Calculated properties

[DFT-r2SCAN] Li3MnAmN3 (space group R-3): volume = 11.1 Å³/atom
[r2SCAN+rVV10] C5H5N9 (space group P-1): volume = 9.8 Å³/atom; vs experiment: volume 10.63 Å³/atom (293 K, diffraction)
[DFT-r2SCAN] Ta2MoIr (space group P4/mmm): volume = 16.3 Å³/atom
[r2SCAN+U] Rb2AgCuF6 (space group Fm-3m): volume = 15.2 Å³/atom
[DFT-r2SCAN] Y6ZnS5 (space group C2/m): volume = 21.8 Å³/atom
[DFT-r2SCAN] Y2Rh3Ga9 (space group Cmcm): volume = 16.5 Å³/atom
[DFT-r2SCAN] Na2LiCdF6 (space group P2_1/c): volume = 12.1 Å³/atom
[r2SCAN+rVV10] C12H12N2O5SZn (space group P-1): volume = 9.6 Å³/atom
[DFT-r2SCAN] Pa2O4Te (space group R-3m): volume = 15.3 Å³/atom
[DFT-r2SCAN] RhNb4S8 (space group P6_3/mmc): volume = 17.9 Å³/atom
[DFT-r2SCAN] YRu6P4 (space group P-6m2): volume = 13.9 Å³/atom
[r2SCAN+rVV10] Y6InSi2Se3 (space group C2/m): volume = 25.1 Å³/atom
[r2SCAN+rVV10] Ba2AcNpS6 (space group P2_1/c): volume = 29.5 Å³/atom
[r2SCAN+rVV10] Rb6TeI2Br2 (space group C2/m): volume = 50.8 Å³/atom
[r2SCAN+rVV10] FrCuCl3 (space group C2/c): volume = 27.2 Å³/atom
[r2SCAN+rVV10] Sr2Bi3 (space group Immm): volume = 35.0 Å³/atom; vs experiment: Sr2Bi3 (Pnna): volume 35.03 Å³/atom (diffraction)
[DFT-r2SCAN] HfNb4Mn5 (space group P4/mmm): volume = 14.4 Å³/atom
[DFT-r2SCAN] Co3Ge2Si (space group P1): volume = 11.5 Å³/atom
[r2SCAN+rVV10] NaLiGe2Cl6 (space group R3): volume = 26.2 Å³/atom
[r2SCAN+U+rVV10] Fe(H3PO4)2(H2PO4)2 (space group P-1): volume = 9.4 Å³/atom
[DFT-r2SCAN] Ca3Pd3Al (space group Cmcm): volume = 22.3 Å³/atom
[DFT-r2SCAN] Ba4AgAu (space group P4/mmm): volume = 43.2 Å³/atom
[DFT-r2SCAN] AgNb(PO4)2 (space group C2/m): volume = 15.1 Å³/atom
[r2SCAN+rVV10] HgN3 (space group P2_1/c): volume = 15.8 Å³/atom